DFT results

* Hf$_2$S$_5$Se$_3$Sn$_2$ (space group No. 6): rVV10 computed widest gap near the Fermi level 0.506 eV, computed gap between filled and empty levels 0.506 eV
* Al$_6$IrNi$_3$Pt$_2$ (space group No. 99), neutral nickel monovacancy (V$_\text{Ni}$) (next to 8 Al, 1 Ir and 5 Ni), 48-atom simulation cell: GGA-PBEsol (remark: doubtful: a reported test of magnetic order or of stability may not show what is said of it) density of states within about 0.4 eV of the Fermi level 0.366 states/eV per atom
* BaIn$_5$Y$_4$ (space group No. 123), (101) slab, 11.1 Å thick: r²SCAN mean distance to the nearest neighbour 3.213 Å, distance between the film's outermost nuclei 10.16 Å, shortest distance between two atoms 3.091 Å
* B11 AuTi, zirconium on the gold site (Zr$_\text{Au}$), 6.25% Zr-doped: r²SCAN lattice constant a 3.345 Å, lattice constant c 6.074 Å, mean distance from the doped site to its 14 nearest neighbours 3.028 Å, change in volume per atom 0.955 %
* Pt$_5$S$_5$Se$_4$Te (space group No. 156), neutral oxygen interstitial defect (O$_\text{i}$), 45-atom supercell, referenced to the pure elements: SevenNet-0 (machine-learned potential) (remark: doubtful: it includes the strain energy of another functional's geometry) defect formation energy -0.94 eV
* Rh2O3(II)-type Ga$_2$O$_3$, (100) slab, 7.4 Å thick: r2SCAN+D3(BJ) electron affinity 3.62 eV; vs expt.: Ga2O3 (C2/m): electron affinity 4 eV (single crystal, (100) face, photoemission spectroscopy)
* Ga$_5$MoSc$_2$ (space group No. 107): r2SCAN+SOC computed band gap 0.00 eV
* Al$_3$As$_4$Ga$_2$Sb (space group No. 44), neutral arsenic-on-aluminum antisite defect (As$_\text{Al}$) (site 1 of 3), 30-atom supercell, referenced to the pure elements: HSE (remark: doubtful: it includes the strain energy of another functional's geometry) defect formation energy 2.73 eV
* Ag$_2$Li$_2$P$_2$Sr (space group No. 166), (10$\bar{1}$1) slab, 11.0 Å thick: MS-B86bl ionization energy 3.37 eV
* CdCs$_4$F$_{12}$Ni$_3$ (space group No. 166), iron on the nickel site (Fe$_\text{Ni}$) (site 1 of 2), 1/6 substitution: GGA-PBEsol (remark: doubtful: the run may have ended in a false, metastable or unconverged electronic or spin state) computed widest gap near the Fermi level 0.997 eV, computed gap between filled and empty levels 0.000 eV
* CaPdRhY (space group No. 216), gold on the palladium site (Au$_\text{Pd}$), 1/8 substitution: MACE-MPA-0 (machine-learned potential) substitution energy 0.01 eV
* Ni2PtF8 (space group C2/m), (001) surface, 12.5 Å film: GAM (remark: not the ground state) largest spin moment on one atom 1.659 μB
* Co$_{12}$Mn$_2$MoV (space group No. 44): MACE-MPA-0 (machine-learned potential) transverse speed of sound in a polycrystal 3.249 km/s, elastic Debye temperature 480.2 K
* Fe$_4$NbTi (space group No. 164), (10$\bar{1}$0) slab, 12.1 Å thick: GGA-PBEsol (remark: doubtful) density of states within about 0.2 eV of the Fermi level 1.261 states/eV per atom, spin polarisation near the Fermi level -12.33 %, largest spin moment on one atom 2.129 μB
* Ba$_2$SiTe$_4$ (space group No. 11): GGA-PBEsol volume 35.8 Å³/atom
* Mo$_2$TaTi (space group No. 99), (110) slab, 4.4 Å thick: HSE density of states within about 0.2 eV of the Fermi level 1.035 states/eV per atom